ullmannite-type IrSbSe [P2$_1$3, No. 198] was studied in PBEsol, where its computed minimum direct band gap equals 1.351 eV.
tetragonal YHf$_2$NbO$_8$ [I$\bar{4}$, No. 82] was studied in TPSSh, where its computed minimum direct band gap equals 4.586 eV.
rhombohedral CdHfN$_2$ [R$\bar{3}$m, No. 166] ((0001) biaxial strain, ε = +1.6%) was studied in LDA, where its computed minimum direct band gap equals 2.332 eV.
Within r2SCAN, tetragonal Y$_2$VPO$_8$ [I$\bar{4}$m2, No. 119] is found to have a computed minimum direct band gap of 3.434 eV.
Within HSE06, monoclinic Ag2Al2STeSe2 [C2] (-0.5% biaxial strain in the (001) plane) is found to have a computed minimum direct band gap of 2.344 eV.
Within DD-r²SCANH, rhombohedral SnHfO$_3$ [R3m, No. 160] (-4.5% biaxial strain parallel to (0001), zero out-of-plane strain) is found to have a computed minimum direct band gap of 4.129 eV.
Within LC-ωPBE, tetragonal ordered PbSe$_{0.25}$Te$_{0.75}$ [P4/mmm, No. 123] ((110) biaxial strain, ε = +3%) is found to have a computed minimum direct band gap of 4.761 eV.
TlInCl3 [R3] (+1.5% biaxial strain in the (0001) plane) was studied in v2-sregTM, where its computed minimum direct band gap equals 2.427 eV.
Within HSE06, trigonal Hf$_2$SnPtS$_8$ [P3m1, No. 156] is found to have a computed minimum direct band gap of 2.267 eV.
Rb2NaRhI4Br2 [C2/m] was studied in HSE06, where its computed minimum direct band gap equals 2.477 eV.
cubic ordered Mg$_{0.75}$Hg$_{0.25}$Se [P$\bar{4}$3m, No. 215] ((111) biaxial strain, ε = +0.8%) was studied in r2SCAN, where its computed minimum direct band gap equals 1.742 eV.
Within GLLB-SC, monoclinic B$_4$N$_3$P [Cm, No. 8] ((001) biaxial strain, ε = -1%) is found to have a computed minimum direct band gap of 1.421 eV.
Within HSE06, rhombohedral CdInPS [R3m, No. 160] is found to have a computed minimum direct band gap of 1.569 eV.
GaAl2P2As [I-4m2] (+4.5% biaxial strain in the (001) plane, other dimensions held) was studied in r2SCAN, where its computed minimum direct band gap equals 1.626 eV.
trigonal AlBN$_2$ [P3m1, No. 156] (pressurized to 2.5 GPa) was studied in DD-r²SCANH, where its computed minimum direct band gap equals 7.375 eV.
Within optB88-vdW, Ba4CaSe5 [R-3m] is found to have a computed minimum direct band gap of 2.372 eV.
Within HISS, α-KHF2 [I4/mcm] is found to have a computed minimum direct band gap of 10.54 eV.
tetragonal Rb$_2$SBr$_4$ [I4/mmm, No. 139] was studied in DD-PBE0, where its computed minimum direct band gap equals 4.510 eV.
hexagonal silver aluminum selenide [P6$_3$/mmc, No. 194] was studied in r2SCAN, where its computed minimum direct band gap equals 1.490 eV. Measurements on AgAlSe2 (I-42d) find a band gap of 2.5 eV.
Within vdW-DF2, trigonal CaCd$_7$O$_8$ [P3m1, No. 156] is found to have a computed minimum direct band gap of 0.251 eV.
Within PBEsol0, trigonal GaAsSiSe [P3m1, No. 156] is found to have a computed minimum direct band gap of 2.372 eV.
trigonal SnTiS$_2$Se$_2$ [P3m1, No. 156] was studied in vdW-DF-cx, where its computed minimum direct band gap equals 0.224 eV.
trigonal ordered MgSe$_{0.5}$Te$_{0.5}$ [P3m1, No. 156] ((0001) biaxial strain, ε = -0.5%) was studied in LDA, where its computed minimum direct band gap equals 1.694 eV.
trigonal RbGaSbH [P3m1, No. 156] was studied in AM05, where its computed minimum direct band gap equals 0.668 eV.
tetragonal silica [I$\bar{4}$, No. 82] was studied in HSE06, where its computed minimum direct band gap equals 7.480 eV. Experimentally, SiO2 (P42/mnm) has an optical gap of 8.75 eV (single crystal, 290 K, optical absorption threshold).
Within GLLB-SC, β-gallium nitride is found to have a computed minimum direct band gap of 2.999 eV. When it is measured, the band gap is 3.3 eV (zincblende, direct).
trigonal CsGeO$_6$I [P312, No. 149] was studied in PBE0, where its computed minimum direct band gap equals 5.609 eV.
Within PBE0+SOC, orthorhombic InAl$_4$NAs$_4$ [Imm2, No. 44] is found to have a computed minimum direct band gap of 1.904 eV.
Within PBEsol, tetragonal germanium disulfide [I$\bar{4}$2d, No. 122] (+3% biaxial strain parallel to (001), zero out-of-plane strain) is found to have a computed minimum direct band gap of 2.540 eV.
Within HSE12, triclinic MgBiSbF$_{12}$ [P1, No. 1] is found to have a computed minimum direct band gap of 5.584 eV.
Within mBJ, tetragonal CsCd$_4$As$_3$ [P4/mmm, No. 123] is found to have a computed minimum direct band gap of 0.934 eV.
Within HSE06, tetragonal CsRbCa$_2$Sb$_2$ [P4mm, No. 99] (at the lattice parameters of CsRbCa$_2$Bi$_2$) is found to have a computed minimum direct band gap of 2.115 eV.